* Hf3TiO8 (space group Cmmm): DFT-LDA E_f -3.79 eV atom⁻¹
* ZrScInC (space group No. 187): PET-OMat-S (machine-learned potential) E_f -0.67 eV atom⁻¹
* Hg2ZnTe3 (space group No. 44): DFT-LDA (remark: without LO-TO splitting) top zone-centre optical mode 182 cm-1
* NaLiAg2In4S8 (space group C2), +1.5% biaxial strain in the (001) plane: CHGNet 0.3.0+D3(BJ) (machine-learned potential) V/N 24.1 Å³ per atom
* PbS2O5 (space group No. 14): MACE-MPA-0 (machine-learned potential) (remark: doubtful: it relaxed to a cell whose proportions differ from the given one's by over 8%) Hill-averaged shear modulus GH 8.13 GPa, Hill-averaged Young's modulus 19.15 GPa, VRH Poisson's ratio 0.177, polycrystalline longitudinal elastic wave velocity vl 2.273 km/s, polycrystalline shear wave velocity 1.424 km/s, θD^el 177.6 K
* YIn5N6 (space group P2/m), on the lattice of YSc5N6: MS2 calculated band gap 0.75 eV
* cochromite (cobalt chromite): MS2 (remark: doubtful: it includes the strain energy of another functional's geometry) E_f -2.12 eV atom⁻¹ [expt.: formation enthalpy = -1430 kJ/mol (298 K, thermochemical tables)]
* HfZrGe2O8 (space group No. 3), on the lattice of HfZrTi2O8: r2SCAN meta-GGA calculated Eg (direct) 3.693 eV
* Ca3In (space group No. 225), +1.5% biaxial strain in the (111) plane: r2SCAN meta-GGA V/N 33.3 Å³ per atom
* NaBiSe2 (space group No. 166), on the lattice of AgBiSe2: GGA-PBEsol (remark: without LO-TO splitting) top zone-centre optical mode 192 cm-1
* W2TeO9 (space group Cmmm), -2.4% uniaxial strain along [100]: HSE06@PBE calculated Eg (direct) 3.105 eV
* SnZnO2 (space group No. 12): DFT-LDA (remark: doubtful: it includes the strain energy of another functional's geometry) E_f -1.34 eV atom⁻¹
* TaW2SnS8 (space group Pmm2): r²SCAN+rVV10 density of states within about 0.4 eV of the Fermi energy 0.319 states/eV per atom
* Li2H2OS (space group Pm): PBE+D3(BJ) lattice constant a 3.428 Å, cell parameter along the b axis 3.596 Å, length of lattice vector c 5.118 Å, theoretical density 1.694 g/cc, mean distance to the closest neighbouring atom 1.415 Å, conventional unit-cell parameter β 96.36 degrees
* SnPbSSe, nanosheet: revPBE average electron effective mass 0.17 m₀
* lanthanum scandate (space group No. 156): B3LYP calculated band gap 5.49 eV [expt.: LaScO3 (Pnma): band gap = 6.0 eV (onset of optical conductivity)]